Simulation summary

r²SCAN gives Pb2ZnHgTe4 (space group P2/m) (at 6 GPa) a volume per atom of 27 Å³ per atom. r²SCAN predicts that alpha-Ta3Ge (under biaxial strain of -1.5% in the (001) plane) has a volume per atom of 17 Å³ per atom. HSE06 gives PbBa2S3 (space group #164) (ordered P-3m1 structure with 33% unlike-atom pairs) a volume per atom of 31 Å³ per atom. MACE-MPA-0 (machine-learned potential) gives MoAgLiO4 (space group #82) a volume per atom of 17 Å³ per atom. optB88-vdW gives Pb2Bi2O7 (space group #227) a volume per atom of 15 Å³ per atom. r²SCAN predicts that ordered Cs0.5Rb1.5PdH4 (space group #81) (pressure: 1 GPa) has a volume per atom of 21 Å³ per atom. HSE06 predicts that GeSeTe (space group #24) has a volume per atom of 33 Å³ per atom. r²SCAN+rVV10 gives PdCo2PtSn2 (space group P3m1) a volume per atom of 16 Å³ per atom. PBEsol gives TiBaH4 (space group #166) a volume per atom of 11 Å³ per atom. r²SCAN gives ordered Hg0.5Zn0.5S0.75Te0.25 (space group #160) a volume per atom of 25 Å³ per atom. r²SCAN predicts that YNi2Ga (space group P63/mmc) (-1.5% biaxial strain in the (0001) plane) has a volume per atom of 16 Å³ per atom. PBEsol predicts that La4O3 (space group #139) has a volume per atom of 19 Å³ per atom. SevenNet-0 (machine-learned potential) predicts that MnCdTe2 (space group #8) (under biaxial strain of +1% in the (001) plane) has a volume per atom of 34 Å³ per atom. rVV10 predicts that C34H26 (space group #2) has a volume per atom of 9 Å³ per atom. Experiment gives C34H26 (P-1) a volume of 10.47 Å³/atom (293 K, diffraction). optB88-vdW predicts that Re5Si (space group #65) has a volume per atom of 15 Å³ per atom. r²SCAN predicts that ordered Ga0.875Al0.125As0.25Sb0.75 (space group #6) has a volume per atom of 27 Å³ per atom. PET-OMAD-S (machine-learned potential) predicts that ScHfSb (space group P4/nmm) has a volume per atom of 22 Å³ per atom. r²SCAN gives Tl2PdNaF6 (space group #139) a volume per atom of 16 Å³ per atom. r²SCAN gives EuCd2Sb2 (space group #164) a volume per atom of 30 Å³ per atom. r²SCAN gives BeHgCd2Te4 (space group #8) a volume per atom of 32 Å³ per atom. SevenNet-l3i5 (machine-learned potential) gives Y2C3N6 (space group #12) a volume per atom of 13 Å³ per atom. EAM (force field) gives W3Ta (space group #71) (under biaxial strain of -1.5% in the (100) plane) a volume per atom of 16 Å³ per atom. HSE06+D3 predicts that C5H5N3O (space group P-1) has a volume per atom of 10 Å³ per atom. Measurements on C5H5N3O (P-1) find a volume of 9.62 Å³/atom (122 K, diffraction). PBEsol gives HfTa3O8 (space group #139) a volume per atom of 10 Å³ per atom.